Formula  Symmetry  Functional  Result  expt.
orthorhombic Ba1 Nb8 O14  No. 55  DFT-HSE06  theoretical Eg^dir 0.86 eV  -
wurtzstannite Cu2CdGeS4  -  DFT-HSE06  theoretical Eg^dir 1.72 eV; calculated density 4.54 g/cm^3; energy relative to competing phases -19 meV per atom  band gap = 2.05 eV (orthorhombic wurtzite-like, quoted from earlier experiment), density = 4.6 g/cm³ (orthorhombic, calculated from X-ray cell)
spinel CdFe2O4  Fd-3m  DFT-HSE06  theoretical Eg^dir 3.46 eV  CdFe2O4 (alloy, Fd-3m): smallest direct gap = 2.1 eV (film, 130 nm, optical absorption)
orthorhombic In1 La3 Te6  No. 36  DFT-HSE06  theoretical Eg^dir 1.70 eV; theoretical energy gap including spin-orbit interaction 1.35 eV  -
rhombohedral In2 Se6 Zn3  No. 146  DFT-HSE06  theoretical Eg^dir 1.87 eV; calculated density 5.21 g/cm^3; energy relative to competing phases 17 meV per atom  -
monoclinic Al2 Fe1 Li3 O6  No. 12  DFT-HSE06  theoretical Eg^dir 3.84 eV; calculated density 3.75 g/cm^3; energy relative to competing phases 25 meV per atom  -
MgHg2CdTe4  I-4  DFT-HSE06  theoretical Eg^dir 1.15 eV; theoretical energy gap including spin-orbit interaction 0.86 eV; calculated density 6.23 g/cm^3; energy relative to competing phases 9 meV per atom  -
fluorite-type SrCl2  -  DFT-HSE06  theoretical Eg^dir 6.82 eV  band gap = 7.5 eV (Cl K and L2)
CuGa2AsTe2  I-4m2  DFT-HSE06  theoretical Eg^dir 0.94 eV; theoretical energy gap including spin-orbit interaction 0.75 eV  -
monoclinic Ca2 Nb1 O6 Sc1  No. 14  DFT-r2SCAN  theoretical Eg^dir 3.84 eV  -
Na3AlF6  P21/c  DFT-HSE06  theoretical Eg^dir 9.61 eV  -
orthorhombic Cd2 Mg1 S3  No. 36  DFT-HSE06  theoretical Eg^dir 2.93 eV; calculated density 3.90 g/cm^3; energy relative to competing phases 5 meV per atom  -
Al2SiTe  I-42d  DFT-HSE06  theoretical Eg^dir 1.59 eV; theoretical energy gap including spin-orbit interaction 1.47 eV  -
orthorhombic ordered CdTe0.75S0.25  No. 25  DFT-HSE06  theoretical Eg^dir 1.35 eV  -
monoclinic Cu2 Hg1 S1 Sn1 Te3  No. 8  HSEsol  theoretical Eg^dir 0.46 eV; calculated density 6.63 g/cm^3; energy relative to competing phases 27 meV per atom  -
monoclinic ordered CuAlTe0.5Se1.5  No. 5  r²SCANh  theoretical Eg^dir 2.07 eV; theoretical energy gap including spin-orbit interaction 2.02 eV; calculated density 4.93 g/cm^3; energy relative to competing phases 16 meV per atom  -
rhombohedral Sb1 Si1 Te3  No. 148  DFT-HSE06  theoretical Eg^dir 1.13 eV  band gap = 0.6 eV (powder, optical absorption edge)
PbS2  P63mc  HSE06+D3  theoretical Eg^dir 1.02 eV; calculated density 6.57 g/cm^3; energy relative to competing phases 392 meV per atom  -
rhombohedral K1 N1 O3  No. 160  DFT-HSE06  theoretical Eg^dir 5.04 eV  -
Sr2CeO4  Pbam  DFT-HSE06  theoretical Eg^dir 4.28 eV; theoretical energy gap including spin-orbit interaction 4.06 eV  -
hexagonal I1 O6 Pb1 Rb1  No. 182  r²SCANh  theoretical Eg^dir 3.09 eV; theoretical energy gap including spin-orbit interaction 2.96 eV; calculated density 5.35 g/cm^3; energy relative to competing phases 35 meV per atom  -
orthorhombic Cu2 S2 Si1 Te2 Zn1  No. 42  DFT-HSE06  theoretical Eg^dir 1.01 eV; calculated density 5.00 g/cm^3; energy relative to competing phases 70 meV per atom  -
monoclinic Cu2 Si1 Te3  No. 9  r²SCAN+rVV10  theoretical Eg^dir 0.51 eV  -
tetragonal Ag1 Ba2 O4 Y1  No. 123  DFT-HSE06  theoretical Eg^dir 3.25 eV; theoretical energy gap including spin-orbit interaction 3.12 eV  -
orthorhombic Se3 Sr1 Zr1  No. 62  r²SCANh  theoretical Eg^dir 0.96 eV; calculated density 5.28 g/cm^3; energy relative to competing phases 13 meV per atom  -
CuIn5Se8  P-42m  DFT-HSE06  theoretical Eg^dir 1.11 eV  CuIn5Se8 (P-42m): band gap = 1.32 eV (film)
cubic perovskite CsPbF3  -  DFT-HSE06  theoretical Eg^dir 3.71 eV  -
tetragonal Ge1 In4 Sb2 Te1  No. 121  DFT-r2SCAN  theoretical Eg^dir 0.05 eV  -
tetragonal Ag1 In1 Te4 Zn2  No. 121  DFT-HSE06  theoretical Eg^dir 1.47 eV; theoretical energy gap including spin-orbit interaction 1.19 eV  -
triclinic Cu2 Se3 Si1 Te1 Zn1  No. 1  r²SCANh  theoretical Eg^dir 1.73 eV; theoretical energy gap including spin-orbit interaction 1.65 eV; calculated density 5.42 g/cm^3; energy relative to competing phases 16 meV per atom  -
monoclinic Cd1 Cu2 S3 Se1 Sn1  No. 8  DFT-HSE06  theoretical Eg^dir 0.97 eV  -
monoclinic Ge1 O5 Sn1 Sr1  No. 15  r²SCANh  theoretical Eg^dir 4.31 eV; theoretical energy gap including spin-orbit interaction 4.24 eV; calculated density 5.54 g/cm^3; energy relative to competing phases -22 meV per atom  -